V3PO7 in R3m (spins parallel) was studied in LDA+U, where its magnetic moment per atom equals 0.55 μ_B/atom.
Within LC-ωPBE, tungsten disulphide (WS₂) in P6̄m2 (+1.5% (0001) biaxial strain, out-of-plane dimension fixed) is found to have a calculated minimum vertical band gap of 6.018 eV. Measurements on WS2 (P63/mmc) find a smallest direct gap of 1.97 eV (roughly, as the A exciton's energy, at an unstated temperature, by spectroscopic ellipsometry, on exfoliated multilayer flakes).
Within r²SCAN, C6H6Cl6FeO9Ru2 in P-1 (at 1 GPa) is found to have a maximum local spin moment of 3.494 μB.
Within r2SCAN+D3(BJ), I₃F in Cmc2₁ is found to have a hole effective mass mh* harmonically averaged over directions of 1.667 m_e.
Pt₂ZrLaGe₂ in P3̄m1 (with the lattice vectors of LaZrNi₂Ge₂) was studied in r²SCAN, where its avg. NN distance rNN equals 2.608 Å and its average of the 7 shortest interatomic distances from the Pt site equals 2.681 Å.
Cs3Rb2AuBiSb in R3m was studied in HSE06, where its lattice parameter a equals 6.435 Å, its c-axis lattice parameter equals 30.22 Å, its mass per unit volume equals 5.043 g cm⁻³ and its avg. NN distance rNN equals 3.413 Å.
Within HSE06+D3(BJ), Ti2SnPtS8 in P2/m (-1% biaxial strain in the (001) plane) is found to have a calculated bandgap of 0.66 eV.
Nb₃C₂N in Immm was studied in GGA-PBEsol, where its DOS near EF (about ±0.2 eV) equals 0.379 states/eV per atom.
Within GGA-PBEsol, FeW₂B₂ in P4/mbm (uniaxial strain ∥ [001]: +0.5%) is found to have a lattice parameter a of 5.700 Å, a c-axis lattice parameter of 3.173 Å, a mass per unit volume of 14.34 g cm⁻³, an avg. NN distance rNN of 2.118 Å, a shortest W nearest-neighbour distance of 2.304 Å and a longest W bond length in the first coordination shell of 2.331 Å. When unstrained FeW2B2 (P4/mbm) is measured, a = 5.69, c = 3.162 Å.
Al₂CoSO₈ in Cmmm (biaxially strained by -0.8% in the (001) plane) was studied in GGA-PBEsol, where its magnetic moment per atom equals 0.08 μ_B/atom.
Within GGA-PBEsol, ZnCd₅Se₃Te₃ in P3m1 (remark: doubtful: the gap is so narrow that the bands may be inverted) is found to have a me* of 0.05 m_e.
Within optB88-vdW, LuSe5 in Cmcm is found to have a DOS near EF (about ±0.4 eV) of 0.505 states/eV per atom.
CuVO₂ in P6₃/mmc was studied in TM, where its magnetic moment per atom equals 0.11 μ_B/atom.
Al4PAsBiSb in Pm was studied in LDA (remark: doubtful: the gap is so narrow that the bands may be inverted), where its hole effective mass mh* harmonically averaged over directions equals 0.128 m_e.
Ba2ScAgO4 in P4/mmm was studied in LMBJ (remark: doubtful), where its hole effective mass mh* harmonically averaged over directions equals 1.219 m_e.
Within r2SCAN+D3(BJ), In2Se5 in Cc is found to have a me* of 0.31 m_e.
Within r2SCAN+rVV10, YNiCu in Pmma is found to have a DOS near EF (about ±0.2 eV) of 0.622 states/eV per atom.
Within EAM (force field), NiPtCo₅Fe₅ in Imm2 (biaxially strained by +0.5% in the (001) plane) is found to have a cell volume per atom of 11.4 Å3/atom.
Within PBEsol+D3(BJ), AlGa₂P₃ in Cm (biaxially strained by +2% in the (010) plane) is found to have a hole effective mass mh* harmonically averaged over directions of 0.282 m_e.
Within r²SCAN, ZnFe₂CrN in P4/mmm (remark: doubtful) is found to have an enthalpy of formation of -0.06 eV/atom.
Within TASK, lithium triniobate (LiNb₃O₈) in P2₁/c (remark: doubtful) is found to have a hole effective mass mh* harmonically averaged over directions of 2.436 m_e.
Ni2CoAgIn2 in Amm2 was studied in BEEF-vdW (remark: doubtful: it includes the strain energy of another functional's geometry), where its enthalpy of formation equals 0.17 eV/atom.
Within LAK, niobium dioxide (NbO₂) in I4₁/amd (biaxially strained by -1.5% in the (001) plane) is found to have a calculated bandgap of 0.00 eV. As measured, unstrained NbO2 (I41/a) has a band gap of 0.88 eV.
Within r²SCAN, Ga₄Zr₃ in Immm is found to have a mass per unit volume of 7.030 g cm⁻³, an avg. NN distance rNN of 2.589 Å, a lattice parameter a of 3.819 Å, a unit-cell edge length b of 3.912 Å, a c-axis lattice parameter of 17.47 Å and an average Ga-site bond length (first coordination sphere) of 2.415 Å.
Pb₂FeC₆P₆ in P3̄ was studied in mBEEF (remark: doubtful: it includes the strain energy of another functional's geometry), where its enthalpy of formation equals 1.01 eV/atom.
Co₅NiMoTi in Pmm2 was studied in GGA-PBEsol, where its DOS near EF (about ±0.2 eV) equals 0.933 states/eV per atom, its near-EF spin polarization equals -31.49 % and its maximum local spin moment equals 1.088 μB.
ZrTb₃As₄ in Cmmm was studied in PET-OMat-S (machine-learned potential) (remark: without LO-TO splitting), where its highest-frequency Γ mode without LO–TO splitting equals 202 cm⁻¹.
CrPt5 in Cmmm was studied in LDA, where its DOS near EF (about ±0.2 eV) equals 1.364 states/eV per atom, its near-EF spin polarization equals 41.28 % and its maximum local spin moment equals 2.491 μB.
Within r²SCAN, Al₃Zr₅ in I4/mcm is found to have a lattice parameter a of 11.06 Å, a c-axis lattice parameter of 5.389 Å, a mass per unit volume of 5.410 g cm⁻³, an avg. NN distance rNN of 2.845 Å, a shortest Al nearest-neighbour distance of 2.695 Å and a longest Al bond length in the first coordination shell of 3.138 Å. Experiment gives it a = 11.049, c = 5.396 Å. Experiment gives Al3Zr5 (phase not stated) a density of 5.392 g/cm³ (X-ray density).
lead(II) selenide (PbSe) in Pm3̄m (at 4 gigapascals) was studied in HSE06, where its cell volume per atom equals 24.7 Å3/atom. Experimentally, PbSe (Fm-3m) at ambient pressure has a volume of 28.45 Å³/atom (120 K, diffraction).
MoSe2 in P-6m2 (at 1 GPa) was studied in DD-RSH-CAM, where its calculated bandgap equals 1.76 eV. In experiments on MoSe2 (P-6m2), the optical gap is 1.57 eV (film, 1 layer, 300 K, micro-photoluminescence).
Within SOGGA, HgMgCa₂As₄ in I4̄m2 is found to have a DOS near EF (about ±0.2 eV) of 0.201 states/eV per atom.